At the vdW-DF-C09 level, a neutral missing O atom (site 4 of 4) in ZrHfO4 in Pc (24-atom supercell, elemental reference states) (remark: doubtful: it includes the strain energy of another functional's geometry) shows a defect formation energy of 6.50 eV. In the lab, HfSiO4 (I41/amd) shows a volume of 10.73 Å³/atom (diffraction). At the DFT-PBE level, HfSiO4 in P63mc shows a volume of 23.3 Å³/atom. According to DFT-r2SCAN, N substituting for O (site 3 of 3) in α-CdSO4 in Pmn21 (1 in 16) has a calculated widest gap near the Fermi level of 1.961 eV and a calculated gap between filled and empty levels of 1.416 eV. According to DFT-PBEsol, a HgCd2SeTe2(11-20) slab in P3m1 (4.5 Å thick layer) has a calculated smallest direct gap of 1.608 eV. At the PET-OMAD-S+D3(BJ) (machine-learned potential) level, a freestanding sheet of W2S3Se in Cm (5 layers thick) shows a cleavage energy of 0.96 J/m2. At the DFT-PBEsol level, the (001) surface of Cu2MnSn in Cmcm (6.5 Å film) shows a density of states within about 0.2 eV of the Fermi level of 0.541 states/eV per atom and a largest spin moment on one atom of 3.714 μB. According to DFT-PBE, a NbTaN(100) slab in P4/nmm (7.9 Å thick layer) has a work function of 3.63 eV. According to PBE+U, a NiCs2O2(110) slab in I4/mmm (6.2 Å thick layer) has a largest spin moment on one atom of 1.436 μB. At the vdW-DF2 level, a neutral missing Cu atom in Cu4KS3 in P4/mmm (supercell size: 32 atoms) (remark: doubtful) shows a density of states within about 0.4 eV of the Fermi level of 0.474 states/eV per atom. According to DFT-PBE, the (001) surface of wolframite-type MnMoO4 in P2/c (5.0 Å film) (remark: not the ground state) has an electron affinity of 4.38 eV. According to RPBE, a TaTiC2(11-20) slab in R-3m (9.3 Å thick layer) has a density of states within about 0.2 eV of the Fermi level of 0.376 states/eV per atom. When Ni3Mn (Pm-3m) is measured, the volume is 11.60 Å³/atom (diffraction). According to DFT-PBEsol, L12 Ni3Mn in Pm-3m has a volume of 10.8 Å³/atom. According to DFT-PBE, an AlGa2P3(11-20) slab in P3m1 (9.7 Å thick layer) has a surface energy of 0.80 J/m2. At the DFT-PBE level, a Mn dopant on a Ni site in NiCo3Si4 in R3 (site fraction 1/4) shows a lattice constant a of 6.285 Å, a lattice constant c of 7.710 Å, a mean distance from the doped site to its 13 nearest neighbours of 2.540 Å and a change in volume per atom of 0.011 %. At the DFT-PBEsol level, the (11-20) surface of Zn2SSe in P3m1 (3.9 Å film) shows a surface energy of 0.35 J/m2. At the DFT-PBEsol level, a neutral missing N atom in cubic ScN (54-atom cell, Sc-rich growth conditions) shows a defect formation energy of -0.77 eV.